LiO in P42/mnm, -2% biaxial strain in the (001) plane / DFT (PBEsol) / average volume per atom 9.4 A^3/atom; vs measured: unstrained LiO (P63/mmc): volume 8.37 Å³/atom (diffraction)